Ag2PdO2 [Immm]
functional: HSE06
volume: 14 Å³/atom
lab value: volume = 13.56 Å³/atom (diffraction)

LaBC$_{2}$N$_{2}$ [C2/m]
functional: r2SCAN
volume: 15 Å³/atom

ZnB₂P₂S [Cc]
functional: r2SCANh
volume: 14 Å³/atom

brownmillerite Sr$_{2}$Co$_{2}$O$_{5}$ [Ima2]
functional: r2SCAN+U+rVV10
volume: 13 Å³/atom
lab value: volume = 13.36 Å³/atom (diffraction)